Within r²SCAN+D3(BJ), trigonal Hf$_{2}$Sn$_{2}$S$_{7}$Se (#156) is found to have a cell parameter a of 3.664 angstrom, a lattice constant c of 23.84 angstrom, a crystal density of 5.379 g/cm3 and an average nearest-neighbour interatomic distance of 2.568 angstrom.
In the lab, C10H2F4O2S (P-1) at ambient pressure shows a volume of 11.88 Å³/atom (120 K, diffraction). Within r²SCAN+D4, triclinic C$_{10}$H$_{2}$F$_{4}$O$_{2}$S (#2) (P = 1 GPa) is found to have a volume of 11 A^3/atom.
rhombohedral InGaSTe (#160) was studied in r²SCAN+D3(BJ), where its cell parameter a equals 3.985 angstrom, its lattice constant c equals 24.83 angstrom, its crystal density equals 5.021 g/cm3 and its average nearest-neighbour interatomic distance equals 2.588 angstrom.
Within M05, trigonal RaP$_{2}$O$_{6}$ (#162) (keeping the RaAs$_{2}$O$_{6}$ lattice) is found to have a calculated direct gap E$_{g}$,dir of 6.431 eV.
Experimentally, FePd3 (ordered, Pm-3m) at ambient pressure has an ordered moment of 3.1 μB (for Fe). L12 FePd$_{3}$ (P = 7.5 GPa) was studied in DFT-HSE06, where its N(E) within ~0.2 eV of E$_{F}$ equals 0.315 states/eV per atom, its degree of spin polarisation around E$_{F}$ equals -51.23 % and its max. atomic spin moment m$_{s}$ equals 3.818 μ_B.
Within DFT-PBEsol, tetragonal MgZrIn (#129) is found to have a lowest optical phonon frequency at Γ (imaginary shown as negative) of 43.00 1/cm.
fluorite calcium fluoride (ε$_{biax}$ = -1.5% in the (110) plane) was studied in DFT (LDA), where its electron effective mass equals 0.55 mₑ.
tetragonal LaCoPtSi$_{2}$ (#129) was studied in r²SCAN+rVV10, where its magnetization M equals 0.1 μ_B/atom.
triclinic C$_{30}$H$_{20}$ (#2) was studied in HSE06+D3, where its cell parameter a equals 9.254 angstrom, its b-axis lattice constant equals 10.89 angstrom, its lattice constant c equals 10.84 angstrom, its crystal density equals 1.280 g/cm3, its average nearest-neighbour interatomic distance equals 1.145 angstrom and its smallest first-neighbour distance of hydrogen equals 1.081 angstrom.
Within DFT (LDA), tetragonal Sc$_{2}$FeIn (#123) is found to have a heat of formation of -0.4 eV per atom.
Within DFT-HSE06, hexagonal Na$_{2}$Hg$_{2}$GeSn (#187) is found to have a volume of 24 A^3/atom.
As measured, C4H6I2N2Zn (Cmcm) at ambient pressure has a volume of 17.37 Å³/atom (220 K, diffraction). Within HSE06+D3(BJ), orthorhombic C$_{4}$H$_{6}$I$_{2}$N$_{2}$Zn (#63) (P = 8 GPa) is found to have a volume of 12 A^3/atom.
Within PET-MAD-S 1.6+D3(BJ) (machine-learned potential), triclinic ordered SnS$_{1.5}$Se$_{0.5}$ (#2) (ε$_{biax}$ = -1.2% in the (001) plane) is found to have a volume of 24 A^3/atom.
TaTi2C2 (P63/mmc) was studied in DFT-PBEsol, where its heat of formation equals -0.7 eV per atom.
Within DFT-r2SCAN, BaSrRhH5 (Imm2) (-2.4% uniaxial strain along [100]) (remark: doubtful) is found to have a hole effective mass (harmonic mean over directions) of 1.909 mₑ.
monoclinic PdNiCu$_{3}$ (#15) was studied in r²SCAN+rVV10, where its N(E) within ~0.2 eV of E$_{F}$ equals 0.551 states/eV per atom.